r²SCAN run on La3Ni2O7 in Cmcm finished: max. atomic moment = 1.39 μB, magnetic polarization J = 0.00 T, energetic preference for ferromagnetism over the lowest-lying alternative ordering = -35 meV per magnetic atom; vs experiment: ordered moment = 0.66 μB (powder, for Ni, 4 K, muon spin rotation)
GGA-PBEsol run on Co₂₁Sn₂B₆ in Fm3̄m finished: max. atomic moment = 1.72 μB, magnetic polarization J = 0.79 T, Fermi-level spin polarization magnitude = 50 %, energetic preference for ferromagnetism over the lowest-lying alternative ordering = 15 meV per magnetic atom; vs experiment: saturation moment per atom = 0.514 μB (tau (Cr23C6 type), per Co atom, extrapolated to 0 K and infinite field)
r2SCAN+rVV10 run on PrFe₂B₂ in I4/mmm (remark: 4f moments left out) finished: max. atomic moment = 1.60 μB, magnetic polarization J = 0.47 T, Fermi-level spin polarization magnitude = 48 %, energetic preference for ferromagnetism over the lowest-lying alternative ordering = 5 meV per magnetic atom
r2SCAN+U run on nickel metaphosphate in C2/c finished: max. atomic moment = 1.75 μB, magnetic polarization J = 0.00 T, energetic preference for ferromagnetism over the lowest-lying alternative ordering = -1 meV per magnetic atom
r²SCAN run on LiFe₆Ge₄ in R3̄m finished: max. atomic moment = 2.58 μB, magnetic polarization J = 0.00 T, Fermi-level spin polarization magnitude = 0.00 %, energetic preference for ferromagnetism over the lowest-lying alternative ordering = -30 meV per magnetic atom
r²SCAN run on La₂Mn₂O₃S₂ in I4/mmm finished: max. atomic moment = 3.90 μB, magnetic polarization J = 0.00 T, energetic preference for ferromagnetism over the lowest-lying alternative ordering = -178 meV per magnetic atom
r²SCAN run on ZnMnS₂ in P3m1 finished: max. atomic moment = 4.11 μB, magnetic polarization J = 0.00 T, energetic preference for ferromagnetism over the lowest-lying alternative ordering = -130 meV per magnetic atom
r2SCAN+U run on Y₂VO₅ in C2/c (remark: the magnetic order is undecided) finished: max. atomic moment = 0.71 μB, magnetic polarization J = 0.10 T, energetic preference for ferromagnetism over the lowest-lying alternative ordering = 0.0 meV per magnetic atom
r2SCAN+U run on ZrV₃O₉ in C2 (remark: the magnetic order is undecided) finished: max. atomic moment = 0.67 μB, magnetic polarization J = 0.07 T, energetic preference for ferromagnetism over the lowest-lying alternative ordering = 0.0 meV per magnetic atom
r²SCAN run on antiperovskite MgCo₃C finished: max. atomic moment = 1.23 μB, magnetic polarization J = 0.00 T, Fermi-level spin polarization magnitude = 0.00 %, energetic preference for ferromagnetism over the lowest-lying alternative ordering = -34 meV per magnetic atom
r²SCAN run on SmTiGe in I4/mmm (remark: 4f moments left out) finished: max. atomic moment = 1.03 μB, magnetic polarization J = 0.34 T, Fermi-level spin polarization magnitude = 31 %, energetic preference for ferromagnetism over the lowest-lying alternative ordering = 21 meV per magnetic atom
r2SCAN+U run on 6H hexagonal perovskite Ba₃Cr₂MoO₉ finished: max. atomic moment = 2.30 μB, magnetic polarization J = 0.00 T, energetic preference for ferromagnetism over the lowest-lying alternative ordering = -68 meV per magnetic atom
r²SCAN run on CaLa12Ni6 in Im-3 (remark: the magnetic order is undecided) finished: max. atomic moment = 0.18 μB, magnetic polarization J = 0.03 T, Fermi-level spin polarization magnitude = 4 %
r2SCAN+U run on Mn₂SbO₂(PO₄) in Pnma finished: max. atomic moment = 4.13 μB, magnetic polarization J = 0.00 T, energetic preference for ferromagnetism over the lowest-lying alternative ordering = -9 meV per magnetic atom
r²SCAN run on Rb2CrSe3 in C2/c (remark: the magnetic order is undecided) finished: max. atomic moment = 2.23 μB, magnetic polarization J = 0.12 T, energetic preference for ferromagnetism over the lowest-lying alternative ordering = 2 meV per magnetic atom
HSE run on Li₂AgF₆ in P4₂/mnm finished: max. atomic moment = 0.41 μB, magnetic polarization J = 0.00 T, energetic preference for ferromagnetism over the lowest-lying alternative ordering = -7 meV per magnetic atom